Simulation summary

Within r2SCAN meta-GGA, CrLaS₃ (space group Pnma, orthorhombic) is found to have a calculated band gap of 0.8 eV.

Within DFT (PBE), Pd₅Ni₃Mn₄ (space group Pmmm, orthorhombic) is found to have a largest atomic moment of 3.71 μB, a magnetisation of 0.68 T, a size of the spin polarisation at Fermi level of 39 % and a lead of parallel spins over the best other order of -112 meV per magnetic atom.

Within r2SCAN meta-GGA, Zn₄Ti₂O (space group P3̄m1, trigonal) is found to have a volume of 13 Å³/atom.

Fe₂SbAs (space group Pmmn, orthorhombic) was studied in r2SCAN meta-GGA, where its energy of formation equals 0.0 eV/atom.

Within r2SCAN+rVV10, Cu(OH)F (space group Pc) is found to have an energy of formation of -1.3 eV/atom.

Within r2SCAN meta-GGA, PbCo₂Y (space group Pmma, orthorhombic) is found to have an energy of formation of -0.2 eV/atom.

CsBrCl (space group I4/mmm) was studied in r2SCAN meta-GGA, where its net moment equals 0.0 μB/atom.

Within r2SCAN meta-GGA, Fe11CoPt4 (space group P-4m2) is found to have a largest atomic moment of 3.16 μB, a magnetisation of 2.04 T, a size of the spin polarisation at Fermi level of 39 % and a lead of parallel spins over the best other order of 132 meV per magnetic atom.

Tc2N (space group P63/mmc) was studied in r2SCAN meta-GGA, where its shear modulus equals 181.1 GPa and its Young's modulus equals 466 GPa.

Within HSEsol, MgS₂ (space group R3̄m, rhombohedral) is found to have an energy of formation of -1.0 eV/atom.

Tl2SeO3 (space group C2/m) was studied in r2SCAN+rVV10, where its net moment equals 0.0 μB/atom.

AuOBr (space group P2₁/c, monoclinic) was studied in r2SCAN+D4, where its density equals 7.88 g/cm³ and its energy above competing phases equals 35 meV/atom.

Within r2SCAN+rVV10, Ni₂MnNbSb₂ (space group P4̄m2, tetragonal) is found to have a largest atomic moment of 4.10 μB, a magnetisation of 0.59 T, a size of the spin polarisation at Fermi level of 0.0 % and a lead of parallel spins over the best other order of 31 meV per magnetic atom.

AlLiH₄ (space group I4₁/a, tetragonal) was studied in r2SCAN meta-GGA, where its volume equals 9 Å³/atom. Experimentally, AlLiH4 (P21/c) has a volume of 11.47 Å³/atom (diffraction).

Within r2SCAN+rVV10, La₂Ag₂Cs₂BrCl₉ (space group C2, monoclinic) is found to have a calculated band gap of 3.7 eV.

Within r2SCAN meta-GGA, CuMnF6 (space group P-1) is found to have an energy of formation of -2.4 eV/atom.

Within DFT (PBE), CuSr₂O₃ (space group Immm, orthorhombic) is found to have an energy of formation of -2.1 eV/atom.

Within DFT (PBE), ZrMn6P4 (space group P-6m2) is found to have a calculated band gap of 0.0 eV.

FeTaAs (space group Pnma, orthorhombic) was studied in r2SCAN meta-GGA, where its volume equals 14 Å³/atom.

SnK₂F₆ (space group Fm3̄m, cubic) was studied in PBE0, where its net moment equals 0.0 μB/atom.

FeCl₃ (space group Pnnm, orthorhombic) was studied in r2SCAN+rVV10, where its density equals 3.17 g/cm³, its energy above competing phases equals 33 meV/atom and its cohesive energy equals 3.34 eV/atom. When FeCl3 (R-3) is measured, the density is 2.898 g/cm³ (298 K) and the cohesive energy is 1180.8 kJ/mol (298 K).

Within r2SCAN meta-GGA, FeYCaH₅ (space group Imm2, orthorhombic) is found to have a volume of 10 Å³/atom.

Al₂O₃ (space group P3̄1c, trigonal) was studied in HSE06 hybrid DFT, where its calculated band gap equals 7.6 eV. In experiments on Al2O3 (α, R-3c), the band gap is 8.8 eV (direct).

Within the RPA on formation and cohesion (on PBEsol's orbitals), RuTiP (space group P6̄2m, hexagonal) (remark: from hcp Ti) is found to have a formation energy by the RPA of -1.03 eV per atom.

Sr2MnRu3Ge4 (space group C2) was studied in DFT (PBE), where its net moment equals 0.0 μB/atom.

KCuSc2S4 (space group Cmcm) was studied in HSEsol, where its net moment equals 0.0 μB/atom.

Within an optimally tuned hybrid with spin-orbit coupling, CsCaSb (space group P4/nmm) is found to have a calculated band gap of 2.8 eV.

Within DFT (PBE), La₃Sb (space group Pm3̄m, cubic) is found to have an energy of formation of -0.6 eV/atom.

W₂HI₂Br₃ (space group C2/m, monoclinic) was studied in r2SCAN+U+rVV10, where its energy of formation equals -0.3 eV/atom.

Within HSEsol, BiAgCs₂Cl₆ (space group P4/mmm, tetragonal) is found to have a calculated least direct gap of 1.33 eV, a density of 4.24 g/cm³ and an energy above competing phases of 36 meV/atom.

Within optB86b-vdW, AgCaBr₃ (space group R3̄m, rhombohedral) is found to have a volume of 30 Å³/atom.

Within HSE06 with spin-orbit coupling, BiKO₂ (space group C2/c, monoclinic) is found to have an excess of the least direct gap over the band gap by HSE06 with spin-orbit coupling of 0.00 eV and a narrowing of HSE06's band gap by spin-orbit coupling of 0.04 eV.